{"compound": "MgSc2N2F2", "space_group": "F-43m", "method": "PBE", "volume [Å³ per atom]": 13.5}
{"compound": "orthorhombic Mo1 Te4 W1", "space_group": "Pmmn", "system": "two-dimensional crystal, 1-layer slab", "method": "HSE06@PBE", "electron affinity [eV]": 3.29}
{"compound": "(001) C49 HfSi₂ surface", "space_group": "Cmcm", "system": "5.5-Å-thick slab", "method": "PBE", "work function [eV]": 4.45, "measured": "HfSi2 (Cmcm): work function = 4.51 eV (298 K)"}
{"compound": "(010) monoclinic Al1 As5 Ga3 In1 surface", "space_group": "Cm", "system": "4.1-Å-thick slab", "method": "HSE06@PBE", "electron affinity [eV]": 3.42}
{"compound": "rhombohedral Ga1 In1 Se2", "space_group": "R3m", "system": "two-dimensional crystal, 2 monolayers", "method": "r2SCAN", "remark": "doubtful: it includes the strain energy of another functional's geometry", "cleavage energy [J/m²]": 0.03}
{"compound": "Cu2AlInF8", "space_group": "Immm", "method": "BLYP", "remark": "doubtful", "density of states within about 0.4 eV of the Fermi level [states/eV per atom]": 0.253, "spin polarisation near the Fermi level [%]": -28.83}
{"compound": "Ti3NbN4", "space_group": "I4/mmm", "method": "optB88-vdW", "density of states within about 0.2 eV of the Fermi level [states/eV per atom]": 0.454}
{"compound": "SnGe3S2Se2", "space_group": "Pm", "system": "neutral Ge-on-Se antisite (site 1 of 3), 32-atom cell, from the pure elements", "method": "r²SCAN+rVV10", "formation energy [eV]": 2.44}
{"compound": "yuanjiangite (AuSn)", "system": "(101̄0) facet, 7.5-Å-thick slab", "method": "PBE", "calculated band gap [eV]": 0.00, "measured": "bulk AuSn (B8_1, P63/mmc): band gap = 0 eV (a metal, no gap)"}
{"compound": "orthorhombic Al2 O4 Pb1", "space_group": "Ama2", "method": "PBE0@PBE", "calculated band gap [eV]": 6.09}
{"compound": "(112̄0) rhombohedral Al1 As1 In1 P1 surface", "space_group": "R3m", "system": "6.1-Å-thick slab", "method": "LDA", "mean distance to the nearest neighbour [Å]": 2.399, "distance between the film's outermost nuclei [Å]": 4.563, "shortest distance between two atoms [Å]": 2.312}
{"compound": "InAlNSb", "space_group": "R3m", "system": "(11-20) surface, 5.8 Å film", "method": "LDA", "remark": "doubtful", "density of states within about 0.2 eV of the Fermi level [states/eV per atom]": 0.146}
{"compound": "SnSSe", "space_group": "P3m1", "system": "sheet, 2 layers", "method": "r²SCAN+rVV10", "calculated band gap [eV]": 1.09, "measured": "SnSSe (alloy, P-3m1): band gap = 1.59 eV (nanostructure, diffuse reflectance)"}
{"compound": "(110) 3C-SiC surface", "space_group": "F4̄3m", "system": "film thickness: 6.2 Å, termination: H", "method": "HSE06@PBE", "electron affinity [eV]": 2.34}
{"compound": "tetragonal Ge1 Lu1 Nb1 O8 Si1", "space_group": "I4̄m2", "method": "SevenNet-l3i5 (machine-learned potential)", "volume [Å³ per atom]": 11.6}
{"compound": "tetragonal C2 Nb1 Si1", "space_group": "P4̄m2", "method": "r²SCAN+rVV10", "remark": "doubtful", "density of states within about 0.4 eV of the Fermi level [states/eV per atom]": 0.570}